{"formula": "Ti3Mo2Rh", "sg": "P4/mmm", "xc": "PET-OMat-S (machine-learned potential)", "G_Hill [GPa]": 34.55, "Young's modulus (Voigt–Reuss–Hill average) [GPa]": 97.21, "stiffness matrix element C11 [GPa]": 233.8, "stiffness matrix element C12 [GPa]": 155.4, "stiffness matrix element C13 [GPa]": 132.8, "stiffness matrix element C33 [GPa]": 255.5}
{"formula": "Ba3SrBi2O", "sg": "Immm", "xc": "MACE-MPA-0 (machine-learned potential)", "G_Hill [GPa]": 19.76, "Young's modulus (Voigt–Reuss–Hill average) [GPa]": 48.93, "maximum phonon frequency at Γ (simulation cell) [1/cm]": 185.0, "Poisson's ratio (Voigt–Reuss–Hill average)": 0.238, "longitudinal sound velocity vl (polycrystalline) [km s⁻¹]": 3.081, "polycrystalline transverse sound velocity [km s⁻¹]": 1.806}
{"formula": "Si2CSn", "sg": "Fmm2", "xc": "PET-MAD-S 1.6 (machine-learned potential)", "G_Hill [GPa]": 52.15, "Young's modulus (Voigt–Reuss–Hill average) [GPa]": 133.2, "Poisson's ratio (Voigt–Reuss–Hill average)": 0.277, "longitudinal sound velocity vl (polycrystalline) [km s⁻¹]": 6.358, "polycrystalline transverse sound velocity [km s⁻¹]": 3.529, "θD from elastic constants [K]": 442.2}
{"formula": "Li2SiF6", "sg": "P-31m", "xc": "DFT-PBEsol", "G_Hill [GPa]": 42.46, "Young's modulus (Voigt–Reuss–Hill average) [GPa]": 104.7, "stiffness matrix element C11 [GPa]": 115.2, "stiffness matrix element C12 [GPa]": 32.68, "stiffness matrix element C13 [GPa]": 34.18}
{"formula": "ordered In0.8Al0.2P0.8As0.2", "sg": "No. 44", "xc": "PET-OMAD-S (machine-learned potential)", "G_Hill [GPa]": 30.68, "Young's modulus (Voigt–Reuss–Hill average) [GPa]": 79.53, "Poisson's ratio (Voigt–Reuss–Hill average)": 0.296, "empirically estimated Vickers hardness [GPa]": 4.633, "longitudinal sound velocity vl (polycrystalline) [km s⁻¹]": 4.807, "polycrystalline transverse sound velocity [km s⁻¹]": 2.588}
{"formula": "Ru4AlSn3", "sg": "Im-3m", "xc": "PET-OMAD-S (machine-learned potential)", "G_Hill [GPa]": 90.21, "Young's modulus (Voigt–Reuss–Hill average) [GPa]": 233.5, "maximum phonon frequency at Γ (simulation cell) [1/cm]": 249.8, "E_mix (ref. RuAl and RuSn, both Pm-3m) [meV/atom]": -14.59, "Poisson's ratio (Voigt–Reuss–Hill average)": 0.294, "longitudinal sound velocity vl (polycrystalline) [km s⁻¹]": 5.409}
{"formula": "AuMgCsSe2", "sg": "No. 67", "xc": "PET-OMat-S (machine-learned potential)", "G_Hill [GPa]": 7.41, "Young's modulus (Voigt–Reuss–Hill average) [GPa]": 19.44, "Poisson's ratio (Voigt–Reuss–Hill average)": 0.311, "longitudinal sound velocity vl (polycrystalline) [km s⁻¹]": 2.232, "polycrystalline transverse sound velocity [km s⁻¹]": 1.169, "θD from elastic constants [K]": 123.5}
{"formula": "Al3GaN3P", "sg": "No. 38", "xc": "DFT-r2SCAN", "G_Hill [GPa]": 91.57, "Young's modulus (Voigt–Reuss–Hill average) [GPa]": 229.9, "Poisson's ratio (Voigt–Reuss–Hill average)": 0.256, "empirically estimated Vickers hardness [GPa]": 13.83, "longitudinal sound velocity vl (polycrystalline) [km s⁻¹]": 8.752, "polycrystalline transverse sound velocity [km s⁻¹]": 5.016}
{"formula": "Rb2GeAs2", "sg": "No. 72", "xc": "PET-MAD-S 1.6 (machine-learned potential)", "G_Hill [GPa]": 10.37, "Young's modulus (Voigt–Reuss–Hill average) [GPa]": 26.63, "Poisson's ratio (Voigt–Reuss–Hill average)": 0.284, "longitudinal sound velocity vl (polycrystalline) [km s⁻¹]": 2.986, "polycrystalline transverse sound velocity [km s⁻¹]": 1.639, "θD from elastic constants [K]": 168.1}
{"formula": "Ba2HfMnO6", "sg": "Fm-3m", "xc": "DFT-PBEsol", "remark": "not the ground state", "G_Hill [GPa]": 111.9, "Young's modulus (Voigt–Reuss–Hill average) [GPa]": 277.2, "stiffness matrix element C11 [GPa]": 331.3, "stiffness matrix element C12 [GPa]": 99.55, "stiffness matrix element C44 [GPa]": 109.3, "maximum site-projected spin moment [μ_B]": 2.479}
{"formula": "Cu4RuNb", "sg": "No. 216", "xc": "SevenNet-0 (machine-learned potential)", "G_Hill [GPa]": 26.34, "Young's modulus (Voigt–Reuss–Hill average) [GPa]": 74.94, "stiffness matrix element C11 [GPa]": 210.2, "stiffness matrix element C12 [GPa]": 137.1, "stiffness matrix element C44 [GPa]": 21.10, "Poisson's ratio (Voigt–Reuss–Hill average)": 0.423}
{"formula": "ordered Cd0.25Hg0.75Te0.25Se0.75", "sg": "No. 8", "xc": "PET-OMat-S (machine-learned potential)", "G_Hill [GPa]": 14.31, "Young's modulus (Voigt–Reuss–Hill average) [GPa]": 38.30, "maximum phonon frequency at Γ (simulation cell) [1/cm]": 165.3, "E_mix (ref. CdHg3Se4 and CdHg3Te4, both I-42m) [meV/atom]": 4.040, "Poisson's ratio (Voigt–Reuss–Hill average)": 0.339, "longitudinal sound velocity vl (polycrystalline) [km s⁻¹]": 2.898}
{"formula": "Ni2PdCo2", "sg": "No. 12", "xc": "EAM (force field)", "G_Hill [GPa]": 57.30, "Young's modulus (Voigt–Reuss–Hill average) [GPa]": 154.2, "Poisson's ratio (Voigt–Reuss–Hill average)": 0.346, "longitudinal sound velocity vl (polycrystalline) [km s⁻¹]": 5.052, "polycrystalline transverse sound velocity [km s⁻¹]": 2.454, "θD from elastic constants [K]": 359.3}
{"formula": "Zn2TaHf", "sg": "No. 123", "xc": "PET-OMat-S (machine-learned potential)", "G_Hill [GPa]": 50.97, "Young's modulus (Voigt–Reuss–Hill average) [GPa]": 134.6, "stiffness matrix element C11 [GPa]": 179.7, "stiffness matrix element C12 [GPa]": 105.4, "stiffness matrix element C13 [GPa]": 98.99, "stiffness matrix element C33 [GPa]": 159.5}
{"formula": "HgPb2S3", "sg": "No. 12", "xc": "SevenNet-l3i5 (machine-learned potential)", "G_Hill [GPa]": 12.43, "Young's modulus (Voigt–Reuss–Hill average) [GPa]": 33.18, "Poisson's ratio (Voigt–Reuss–Hill average)": 0.335, "longitudinal sound velocity vl (polycrystalline) [km s⁻¹]": 2.587, "polycrystalline transverse sound velocity [km s⁻¹]": 1.288, "θD from elastic constants [K]": 144.7}
{"formula": "Ti2ZrNbN4", "sg": "No. 25", "xc": "SevenNet-l3i5 (machine-learned potential)", "G_Hill [GPa]": 129.6, "Young's modulus (Voigt–Reuss–Hill average) [GPa]": 339.9, "Poisson's ratio (Voigt–Reuss–Hill average)": 0.312, "longitudinal sound velocity vl (polycrystalline) [km s⁻¹]": 8.464, "polycrystalline transverse sound velocity [km s⁻¹]": 4.426, "θD from elastic constants [K]": 672.3}
{"formula": "Sr4BiAs", "sg": "Cmcm", "xc": "DFT-PBEsol", "G_Hill [GPa]": 20.09, "Young's modulus (Voigt–Reuss–Hill average) [GPa]": 49.18, "Poisson's ratio (Voigt–Reuss–Hill average)": 0.224, "longitudinal sound velocity vl (polycrystalline) [km s⁻¹]": 3.345, "polycrystalline transverse sound velocity [km s⁻¹]": 1.996, "θD from elastic constants [K]": 201.4}
{"formula": "In6TeS5", "sg": "No. 8", "xc": "rVV10", "G_Hill [GPa]": 12.83, "Young's modulus (Voigt–Reuss–Hill average) [GPa]": 33.29, "maximum phonon frequency at Γ (simulation cell) [1/cm]": 279.1, "E_mix (ref. InTe and InS, both R-3m) [meV/atom]": 11.63, "Poisson's ratio (Voigt–Reuss–Hill average)": 0.297}
{"formula": "ordered Mo0.4W0.6N", "sg": "No. 187", "xc": "PET-MAD-S 1.6 (machine-learned potential)", "G_Hill [GPa]": 119.7, "Young's modulus (Voigt–Reuss–Hill average) [GPa]": 318.9, "stiffness matrix element C11 [GPa]": 499.1, "stiffness matrix element C12 [GPa]": 197.4, "stiffness matrix element C13 [GPa]": 221.0, "stiffness matrix element C33 [GPa]": 587.2}
{"formula": "ZnMg3Cd2O6", "sg": "No. 1", "xc": "DFT-PBEsol", "G_Hill [GPa]": 33.70, "Young's modulus (Voigt–Reuss–Hill average) [GPa]": 92.26, "Poisson's ratio (Voigt–Reuss–Hill average)": 0.369, "longitudinal sound velocity vl (polycrystalline) [km s⁻¹]": 5.784, "polycrystalline transverse sound velocity [km s⁻¹]": 2.637}
{"formula": "AlMgTlI2Br4", "sg": "No. 5", "xc": "PET-OMAD-S+D3(BJ) (machine-learned potential)", "G_Hill [GPa]": 7.63, "Young's modulus (Voigt–Reuss–Hill average) [GPa]": 20.62, "Poisson's ratio (Voigt–Reuss–Hill average)": 0.350, "longitudinal sound velocity vl (polycrystalline) [km s⁻¹]": 2.595, "polycrystalline transverse sound velocity [km s⁻¹]": 1.245, "θD from elastic constants [K]": 132.6}
{"formula": "Be2CdZnS4", "sg": "P3m1", "xc": "MACE-MPA-0 (machine-learned potential)", "G_Hill [GPa]": 31.99, "Young's modulus (Voigt–Reuss–Hill average) [GPa]": 83.46, "stiffness matrix element C11 [GPa]": 106.6, "stiffness matrix element C12 [GPa]": 44.97, "stiffness matrix element C13 [GPa]": 44.68, "stiffness matrix element C33 [GPa]": 170.4}
{"formula": "BaLa3Pd", "sg": "Pm-3m", "xc": "PET-OMat-S (machine-learned potential)", "G_Hill [GPa]": 10.72, "Young's modulus (Voigt–Reuss–Hill average) [GPa]": 28.88, "stiffness matrix element C11 [GPa]": 48.15, "stiffness matrix element C12 [GPa]": 23.12, "stiffness matrix element C44 [GPa]": 9.67, "Poisson's ratio (Voigt–Reuss–Hill average)": 0.347}
{"formula": "HfSiO4", "sg": "I-4m2", "xc": "DFT-PBEsol", "G_Hill [GPa]": 21.81, "Young's modulus (Voigt–Reuss–Hill average) [GPa]": 61.47, "Poisson's ratio (Voigt–Reuss–Hill average)": 0.409, "longitudinal sound velocity vl (polycrystalline) [km s⁻¹]": 6.598, "polycrystalline transverse sound velocity [km s⁻¹]": 2.587, "experiment": "HfSiO4 (I41/amd): Young's modulus 297 GPa (powder, nanoindentation)"}
{"formula": "RhPtNiAl3", "sg": "P4mm", "xc": "PET-OMAD-S (machine-learned potential)", "G_Hill [GPa]": 56.50, "Young's modulus (Voigt–Reuss–Hill average) [GPa]": 153.2, "stiffness matrix element C11 [GPa]": 222.5, "stiffness matrix element C12 [GPa]": 147.0, "stiffness matrix element C13 [GPa]": 165.2, "stiffness matrix element C33 [GPa]": 194.3}
{"formula": "CuGeTe", "sg": "No. 31", "xc": "PET-MAD-S 1.6 (machine-learned potential)", "G_Hill [GPa]": 21.03, "Young's modulus (Voigt–Reuss–Hill average) [GPa]": 57.35, "Poisson's ratio (Voigt–Reuss–Hill average)": 0.363, "longitudinal sound velocity vl (polycrystalline) [km s⁻¹]": 3.772, "polycrystalline transverse sound velocity [km s⁻¹]": 1.747, "θD from elastic constants [K]": 211.7}
{"formula": "ordered Sn0.5Ge0.5S0.5Se0.5", "sg": "No. 160", "xc": "DFT-PBEsol", "remark": "doubtful: it relaxed to a cell whose proportions differ from the given one's by over 8%", "G_Hill [GPa]": 30.59, "Young's modulus (Voigt–Reuss–Hill average) [GPa]": 76.11, "stiffness matrix element C11 [GPa]": 104.6, "stiffness matrix element C12 [GPa]": 25.52, "stiffness matrix element C13 [GPa]": 34.48, "stiffness matrix element C33 [GPa]": 59.66}
{"formula": "Zn7S4Te3", "sg": "No. 160", "xc": "Stillinger-Weber (force field)", "G_Hill [GPa]": 35.24, "Young's modulus (Voigt–Reuss–Hill average) [GPa]": 94.91, "stiffness matrix element C11 [GPa]": 186.8, "stiffness matrix element C12 [GPa]": 93.90, "stiffness matrix element C13 [GPa]": 67.77, "stiffness matrix element C33 [GPa]": 125.4}
{"formula": "cesium hexachloroplatinate", "sg": "No. 225", "xc": "DFT-PBEsol", "G_Hill [GPa]": 6.74, "Young's modulus (Voigt–Reuss–Hill average) [GPa]": 16.96, "stiffness matrix element C11 [GPa]": 18.93, "stiffness matrix element C12 [GPa]": 8.04, "stiffness matrix element C44 [GPa]": 7.78}
{"formula": "ordered In0.5Al0.5S", "sg": "No. 140", "xc": "PET-OMAD-S (machine-learned potential)", "G_Hill [GPa]": 25.56, "Young's modulus (Voigt–Reuss–Hill average) [GPa]": 62.14, "stiffness matrix element C11 [GPa]": 67.81, "stiffness matrix element C12 [GPa]": 21.20, "stiffness matrix element C13 [GPa]": 8.74, "stiffness matrix element C33 [GPa]": 120.2}
{"formula": "CdAg2GeS2Se2", "sg": "No. 5", "xc": "DFT-PBEsol", "G_Hill [GPa]": 16.13, "Young's modulus (Voigt–Reuss–Hill average) [GPa]": 44.30, "maximum phonon frequency at Γ (simulation cell) [1/cm]": 353.4, "Poisson's ratio (Voigt–Reuss–Hill average)": 0.373, "longitudinal sound velocity vl (polycrystalline) [km s⁻¹]": 3.836, "polycrystalline transverse sound velocity [km s⁻¹]": 1.725}
{"formula": "HfTa2Mo3C6", "sg": "P4/mmm", "xc": "PET-MAD-S 1.6 (machine-learned potential)", "G_Hill [GPa]": 125.4, "Young's modulus (Voigt–Reuss–Hill average) [GPa]": 327.2, "stiffness matrix element C11 [GPa]": 434.5, "stiffness matrix element C12 [GPa]": 295.6, "stiffness matrix element C13 [GPa]": 112.8, "stiffness matrix element C33 [GPa]": 605.4}